{"formula": "Ba2 Ga2 O5", "sg": "Imma, No. 74", "xc": "DFT-PBEsol", "average electron effective mass [mₑ]": 0.21}
{"formula": "Ge2 Mo1 Si2 Ti1", "sg": "Amm2, No. 38", "case": "uniaxial strain ε = +1% along [001]", "xc": "DFT-PBEsol", "mean density of states in a window of roughly ±0.2 eV centred on E_F [states/eV per atom]": 0.424, "strain energy per atom [meV per atom]": 1.346, "applied uniaxial stress (σ > 0 for tension) [GPa]": 3.051}
{"formula": "S1 Se1 Si1", "sg": "C2/m, No. 12", "case": "-4.5% (001) biaxial strain", "xc": "SevenNet-0+D3(BJ) (machine-learned potential)", "volume [A^3/atom]": 23.5}
{"formula": "Ba2 Bi1 Nb1 O6", "sg": "R-3, No. 148", "case": "+1% (0001) biaxial strain", "xc": "r2SCAN+D3(BJ)-ATM", "theoretical E_g (direct) [eV]": 2.443, "experiment": "Ba2 Bi1 Nb1 O6 (double perovskite, R-3): smallest direct gap 3.24 eV (film, UV-vis transmission and reflection)"}
{"formula": "H6 K2 O6 Pb1", "sg": "R-3, No. 148", "xc": "DFT (r2SCAN)", "formation energy per atom [eV per atom]": -1.27}
{"formula": "Hg2 Mg2 Se3 Te1", "sg": "P-4m2, No. 115", "xc": "DFT-PBEsol", "compression modulus [GPa]": 46}
{"formula": "Au1 H2 Li1", "sg": "R-3m, No. 166", "case": "uniaxial strain ε = -3% along [0001]", "xc": "DFT (r2SCAN)", "a-axis length [angstrom]": 3.232, "c [angstrom]": 13.87, "volumetric mass density [g cm⁻³]": 8.177, "mean nearest-neighbour distance [angstrom]": 1.724, "min. H–1NN distance [angstrom]": 1.637, "longest H bond length in the first coordination shell [angstrom]": 1.637}
{"formula": "zinc blende ZnS", "sg": "F-43m, No. 216", "case": "[110]–[001] shear strain: +4.5%", "xc": "hybrid DFT (HSE06)", "theoretical bandgap energy [eV]": 3.24, "experiment": "unstrained ZnS (β, F-43m): band gap 3.54 eV (300 K)"}
{"formula": "Hf1 O4 Pt1", "sg": "I4_1md, No. 109", "xc": "DFT-PBEsol", "remark": "without LO-TO splitting", "highest optical phonon frequency at Γ [cm-1]": 768}
{"formula": "Ag1 Ga4 V2", "sg": "I4/mmm, No. 139", "xc": "PET-OMAD-S (machine-learned potential)", "formation energy per atom [eV per atom]": -0.08}
{"formula": "Cd1 F6 Ga1 In1", "sg": "P312, No. 149", "case": "+1.2% (0001) biaxial strain", "xc": "DFT (r2SCAN)", "volume [A^3/atom]": 17.1}
{"formula": "Cd1 Mg4 Rh1", "sg": "P4/mmm, No. 123", "xc": "DFT-PBEsol", "theoretical bandgap energy [eV]": 0.00}